First-principles data

| Formula | Symmetry | Case | Functional | Remark | Result | measured |
|---|---|---|---|---|---|---|
| hafnium monosilicide | Cmmm, #65 | - | GGA-PBEsol | without LO-TO splitting | highest Γ-point phonon frequency 318 cm^-1 | - |
| RbO4I | F-43m | - | AM05 | - | mean atomic volume 25.3 Å³ per atom | RbO4I (I41/a): volume 19.04 Å³/atom (diffraction) |
| Zr₃Ta₅C₈ | R3̄m, #166 | uniaxial strain ε = -0.8% along [0001] | GGA-PBEsol | - | a-axis length 3.200 angstrom; lattice parameter c 62.31 angstrom; mass per unit volume 11.49 g cm⁻³; average nearest-neighbor distance 2.242 angstrom; shortest center-to-vertex distance in the Ta coordination polyhedron 2.227 angstrom; maximum distance from Ta to its first-shell neighbors 2.233 angstrom | - |
| NaAgCl₂ | P4/mmm, #123 | - | PET-MAD-S 1.6 (machine-learned potential) | - | Voigt–Reuss–Hill shear modulus 13.08 GPa; E_VRH 35.34 GPa; elastic modulus C11 54.26 GPa; elastic modulus C12 36.56 GPa; elastic modulus C13 25.42 GPa; elastic modulus C33 71.05 GPa | - |